With r²SCAN, we obtain for hexagonal SrCu4Al6 (space group P-6m2) a formation energy of -0.29 eV/atom.
With HSEsol, we obtain for cubic Sc3MoN4 (space group I-43m) a formation energy of -1.84 eV/atom.
With optB86b-vdW, we obtain for cubic GeSi7 (space group P-43m) a formation energy of 0.01 eV/atom.
Calculations on orthorhombic CaGeN2 (space group P212121) with r2SCANh yield a formation energy of -0.80 eV/atom.
With r²SCAN, we obtain for Ba2Mg3F10 (space group C2/m) a formation energy of -3.99 eV/atom.
Calculations on tetragonal MgZnS2 (space group P-4m2) with HSE yield a formation energy of -1.26 eV/atom.
Calculations on monoclinic Li2CoSnO4 (space group P2/m) with r2SCAN+U yield a formation energy of -1.89 eV/atom.
With r²SCAN, we obtain for orthorhombic LaNi3B (space group Imma) a formation energy of -0.43 eV/atom.
Calculations on orthorhombic Ti2AlGe3 (space group Amm2) with r2SCAN+rVV10 yield a formation energy of -0.50 eV/atom.
Calculations on monoclinic CsAlTe3 (space group P21/c) with r2SCAN+rVV10 yield a formation energy of -0.79 eV/atom.
With r2SCAN+rVV10, we obtain for cubic Ca3NF3 (space group Pm-3m) a formation energy of -3.13 eV/atom.
Experiment gives Nb2C (phase not stated) a formation enthalpy of -45.4 kcal/mol, or -0.656 eV/atom (298 K). Calculations on orthorhombic niobium subcarbide (Nb2C) (space group Pnma) with r²SCAN yield a formation energy of -0.59 eV/atom.
With r2SCAN+rVV10, we obtain for tetragonal CdBeSe2 (space group I-42d) a formation energy of -0.81 eV/atom.
Calculations on tetragonal Mg3CdS4 (space group I-42m) with r2SCAN+rVV10 yield a formation energy of -1.43 eV/atom.
With r²SCAN, we obtain for orthorhombic Zr3GeC (space group Cmcm) a formation energy of -0.91 eV/atom.
Calculations on Ca3Ag3SiP2 (space group P-62m) with r²SCAN yield a formation energy of -0.74 eV/atom.
Calculations on Y8C3O2 (space group C2/m) with r²SCAN yield a formation energy of -1.27 eV/atom.
With LDA, we obtain for orthorhombic Y4PtCu3 (space group Pmm2) a formation energy of -0.52 eV/atom.
Calculations on cubic LiMgPdSb (space group F-43m) with r²SCAN yield a formation energy of -0.61 eV/atom.
Calculations on tetragonal Y5Al3C4 (space group P4/mbm) with r2SCAN+rVV10 yield a formation energy of -0.54 eV/atom.
With r²SCAN, we obtain for wurtzstannite copper zinc silicon selenide a formation energy of -0.49 eV/atom.
Experiment gives ScZn (Pm-3m) a formation enthalpy of -83 kJ/mol (298 K, high-temperature direct synthesis calorimetry). With r²SCAN, we obtain for B2 ScZn a formation energy of -0.41 eV/atom.
Calculations on tetragonal Ni5SiB (space group P4/nbm) with r²SCAN yield a formation energy of -0.35 eV/atom.
Calculations on cubic Ti16BN15 (space group Im-3m) (no spin) with r²SCAN yield a formation energy of -1.87 eV/atom.